Simulation summary

According to revPBE, a neutral Hf vacancy (VHf) (site 1 of 3) in HfSiC$_{2}$ (P3m1, no. 156) (supercell of 36 atoms) (remark: doubtful: the moment doesn't fit the electron count, so bands are partly filled on this k-mesh) has a net spin magnetization integrated over the cell of 1.75 Bohr magnetons and a largest on-site spin moment of 0.239 Bohr magnetons.
At the PBEsol level, a neutral Li-on-Ag antisite in Heusler LiAg2Sn (Fm-3m) (32-atom cell) shows an average nearest-neighbor outward relaxation at the defect site of 0.012 Å and a maximum host-atom displacement Δr$_{max}$ of 0.033 Å.
According to PBEsol, TiSi$_{2}$O$_{6}$ (C2, no. 5) has an a-axis lattice constant of 9.393 Å, a lattice constant b of 4.958 Å and a unit-cell parameter c of 5.679 Å.
According to LDA, neutral H in an interstitial position ($\mathrm{H_{i}}$) in AlBN$_{2}$ (P3m1, no. 156) (36-atom supercell at -1% equibiaxial strain parallel to (0001), pure elements as reservoirs) (remark: doubtful: it includes the strain energy of another functional's geometry) has an energy of formation of 1.70 eV.
According to PBEsol, rutile tungsten dioxide (P4$_{2}$/mnm, no. 136) has an a-axis lattice constant of 4.954 Å, a unit-cell parameter c of 2.672 Å, a density ρ of 10.93 g/cc, an average distance from each atom to its closest neighbor of 1.965 Å and a smallest interatomic separation of 1.965 Å. In experiments on WO2 (P21/c), the density is 10.8 g/cm³.
According to PBE, MnFe$_{2}$ (P$\bar{3}$m1, no. 164) has an electronic density of states near the Fermi level (within about 0.2 eV) of 1.200 states/eV per atom, an average Fermi velocity of 2.800 10⁵ m/s, a spin polarisation near the Fermi level of 51.96 % and a largest on-site spin moment of 2.099 Bohr magnetons.
According to optB86b-vdW, Mo$_{3}$B$_{2}$ (P4/mbm, no. 127) has an electronic density of states near the Fermi level (within about 0.4 eV) of 0.527 states/eV per atom.
According to PET-OMat-S (machine-learned potential), stolzite (lead(II) tungstate) has an average volume per atom of 15.8 Å³ per atom. Measurements on PbWO4 (I41/a) find a volume of 14.81 Å³/atom (290 K, diffraction).